Calculated properties

Within r2SCAN+D3(BJ), Nb2WMoSe8 in Pmm2 is found to have a lattice constant a of 3.379 Å, a lattice constant b of 12.88 Å and a lattice constant c of 5.857 Å.
Ta3TiC4 in Pm-3m was studied in r2SCAN meta-GGA, where its lattice constant a equals 4.432 Å.
Within r2SCAN meta-GGA, Al substituting for Si (AlSi) in rock salt carborundum in Fm-3m (3.7% Al-doped) is found to have a lattice constant a of 4.031 Å, a mean distance from the doped site to its 6 nearest neighbours of 2.076 Å and a change in volume per atom of 0.170 %.
calcium dihydride (CaH2) in Fm-3m was studied in DFT (PBEsol), where its lattice constant a equals 5.364 Å, its density equals 1.811 g/cm³, its mean distance to the nearest neighbour equals 2.323 Å and its shortest distance between two atoms equals 2.323 Å. In experiments on CaH2 (orthorhombic, Pnma), the density is 1.9 g/cm³ (calculated from unit cell).
orthorhombic iron ditelluride was studied in r2SCAN meta-GGA, where its lattice constant a equals 5.247 Å, its lattice constant b equals 6.245 Å and its lattice constant c equals 3.880 Å. When it is measured, a = 5.29, b = 6.27, c = 3.86 Å (on the paper's own axes).
Within DFT (PBEsol), Sb substituting for Bi (SbBi) in RbFe2Bi2 in I4/mmm (25% Sb-doped) is found to have a lattice constant a of 3.559 Å, a lattice constant c of 19.01 Å, a mean distance from the doped site to its 4 nearest neighbours of 2.610 Å and a change in volume per atom of -1.170 %.
SrGa2In2 in Imm2 was studied in DFT (PBE), where its lattice constant a equals 4.582 Å, its lattice constant b equals 4.890 Å, its lattice constant c equals 11.60 Å, its density equals 5.835 g/cm³, its mean distance to the nearest neighbour equals 2.886 Å and its shortest distance between two atoms equals 2.684 Å.
Ni2SbTe2 in P63/mmc was studied in rev-vdW-DF2, where its lattice constant a equals 3.920 Å and its lattice constant c equals 15.68 Å. Experimentally, it has a = 3.909, c = 15.682 Å (diffraction).
Within r2SCAN meta-GGA, Cl substituting for N (site 4 of 7) in Hf7ZrCN7 in P1 (1 in 14) is found to have a lattice constant a of 3.185 Å, a lattice constant b of 5.516 Å, a lattice constant c of 11.50 Å, a mean distance from the doped site to its 6 nearest neighbours of 2.481 Å and a change in volume per atom of 2.982 %.
Within DFT (PBEsol), Cd substituting for Ag (CdAg) (next to 10 Ag and 2 Cu) in Ag4Cu3Al in Pmm2 (6.25% Cd-doped) is found to have a lattice constant a of 2.827 Å, a lattice constant b of 8.780 Å, a lattice constant c of 4.708 Å, a mean distance from the doped site to its 12 nearest neighbours of 2.808 Å and a change in volume per atom of 0.590 %.
Within DFT (PBEsol), Bi substituting for Pb (BiPb) (site 1 of 2) in Pb3CdSe4 in R-3m (substitution level 1/12) is found to have a lattice constant a of 4.238 Å, a lattice constant c of 41.29 Å, a mean distance from the doped site to its 6 nearest neighbours of 2.972 Å and a change in volume per atom of -0.039 %.
Within DFT (PBEsol), KInTe2 in I4/mcm is found to have a lattice constant a of 8.561 Å, a lattice constant c of 7.275 Å, a density of 5.097 g/cm³, a mean distance to the nearest neighbour of 3.028 Å and a mean distance from In to its 4 nearest neighbours of 2.826 Å. Experiment gives KInTe2 (I4/mcm) a = 8.52, c = 7.39 Å.
Within DFT-LDA, PbSnS2 in Pmm2 is found to have a lattice constant a of 4.077 Å, a lattice constant b of 5.779 Å, a lattice constant c of 4.104 Å, a density of 6.697 g/cm³, a mean distance to the nearest neighbour of 2.823 Å and a mean distance from S to its 6 nearest neighbours of 2.893 Å. Experimentally, PbSnS2 (teallite, Pnma) has a density of 6.501 g/cm³.
Within DFT-LDA, Ge2SiC in R3m is found to have a lattice constant a of 3.527 Å, a lattice constant c of 17.93 Å, a density of 4.781 g/cm³, a mean distance to the nearest neighbour of 2.093 Å and a shortest distance between two atoms of 1.987 Å.
In substituting for Si (InSi) (site 5 of 7) in SnSi7C8 in Cm (substitution level 1/14) was studied in r2SCAN meta-GGA, where its lattice constant a equals 21.54 Å, its lattice constant b equals 3.158 Å, its lattice constant c equals 5.496 Å, its mean distance from the doped site to its 4 nearest neighbours equals 2.145 Å and its change in volume per atom equals 3.016 %.
Within PBE+D3(BJ), TaS2 in R-3m is found to have a lattice constant a of 3.329 Å, a lattice constant c of 17.83 Å, a density of 7.133 g/cm³, a mean distance to the nearest neighbour of 2.467 Å and a mean spacing of the layers of 5.943 Å. Experimentally, TaS2 (hexagonal) has a density of 6.86 g/cm³ (298 K).
Al substituting for Pb (AlPb) (next to 2 S and 4 Se) in Pb2SSe in C2/m (25% Al-doped) was studied in r2SCAN meta-GGA, where its lattice constant a equals 13.31 Å, its lattice constant b equals 4.035 Å, its lattice constant c equals 7.680 Å, its mean distance from the doped site to its 6 nearest neighbours equals 2.585 Å and its change in volume per atom equals -9.295 %.
Al2NP in R3m was studied in DFT (PBE), where its lattice constant a equals 3.482 Å and its lattice constant c equals 17.49 Å.
Ge substituting for Sb in SrHfSb2 in R-3m (1 in 14) was studied in r2SCAN meta-GGA, where its lattice constant a equals 4.273 Å, its lattice constant c equals 22.59 Å, its mean distance from the doped site to its 6 nearest neighbours equals 2.988 Å and its change in volume per atom equals -1.071 %.
MoReS2Te2 in Imm2 was studied in r2SCAN meta-GGA, where its lattice constant a equals 7.023 Å, its lattice constant b equals 7.350 Å and its lattice constant c equals 10.31 Å.
Within DFT (PBEsol), C substituting for N (CN) (next to 3 Nb and 3 Ta) in Ta2Nb3N5 in P-6m2 (20% C-doped) is found to have a lattice constant a of 2.950 Å, a lattice constant c of 14.28 Å, a mean distance from the doped site to its 6 nearest neighbours of 2.214 Å and a change in volume per atom of 1.041 %.
Ge substituting for Al (GeAl) (site 2 of 3) in In2GaAl3N6 in P3m1 (substitution level 1/9) was studied in DFT (PBE), where its lattice constant a equals 3.279 Å, its lattice constant c equals 16.34 Å, its mean distance from the doped site to its 4 nearest neighbours equals 1.953 Å and its change in volume per atom equals 0.988 %.
GeSi4C in P3m1 was studied in r2SCAN meta-GGA, where its lattice constant a equals 3.629 Å and its lattice constant c equals 9.008 Å.
Al substituting for Si (AlSi) (site 1 of 2) in HfZrSi2O8 in I-4m2 (25% Al-doped) was studied in DFT (PBE), where its lattice constant a equals 6.678 Å, its lattice constant c equals 6.110 Å, its mean distance from the doped site to its 4 nearest neighbours equals 1.763 Å and its change in volume per atom equals 1.691 %.